Simulation summary

- monoclinic GaAlO$_3$: HSE06 computed band gap E$_g$ 5.15 eV [lab value: GaAlO3 (alloy, R-3c): band gap 6.45 eV (film, XPS energy-loss onset)]
- defect chalcopyrite CdGa$_2$S$_4$ (I$\bar{4}$): an optimally tuned hybrid with spin-orbit coupling computed band gap E$_g$ 3.78 eV [lab value: band gap 3.44 eV]
- tetragonal Al1 Gd3 O1 (P4/mbm): HSE06 computed band gap E$_g$ 0.00 eV
- cubic Er6 Li1 S8 (Fm$\bar{3}$m): r2SCAN+rVV10 (remark: 4f levels left out) computed band gap E$_g$ 0.00 eV
- La2PtO4 (I4/mmm): HSE06 computed band gap E$_g$ 0.76 eV
- rhombohedral Al4 As4 Se1 Zn1 (R3m): DD-r2SCANH with spin-orbit coupling computed band gap E$_g$ 2.29 eV
- cubic Ir1 V7 (Im$\bar{3}$m): r2SCAN computed band gap E$_g$ 0.00 eV
- alpha-quartz SiO$_2$ (P3$_2$21): r2SCAN+rVV10 computed band gap E$_g$ 6.60 eV [lab value: band gap 9.0 eV (quartz, approximate)]
- monoclinic Mg3 Se1 Te2 (Cc): G0W0 with spin-orbit coupling computed band gap E$_g$ 3.85 eV
- orthorhombic Al1 Ba2 C4 Li1 N8 (P2$_1$2$_1$2$_1$): DD-RSH-CAM with spin-orbit coupling computed band gap E$_g$ 7.08 eV
- orthorhombic Br4 In1 Rb1 (Pnna): HSE06 computed band gap E$_g$ 4.31 eV
- monoclinic I4 O3 W2 (C2/m): r2SCAN+D4 computed band gap E$_g$ 0.00 eV
- monoclinic Ge2 Te3 (C2/c): HSE06 computed band gap E$_g$ 1.52 eV
- RbRhPb4 (I4/mcm): r2SCAN computed band gap E$_g$ 0.00 eV
- monoclinic Bi3 Pt2 Sn1 (P2$_1$): r2SCAN+rVV10 computed band gap E$_g$ 0.00 eV
- orthorhombic Be1 Ge1 N2 (Pna2$_1$): G0W0 with spin-orbit coupling computed band gap E$_g$ 5.53 eV [lab value: Be1 Ge1 N2 (Pmc21): band gap 4.9 eV (powder, diffuse reflectance)]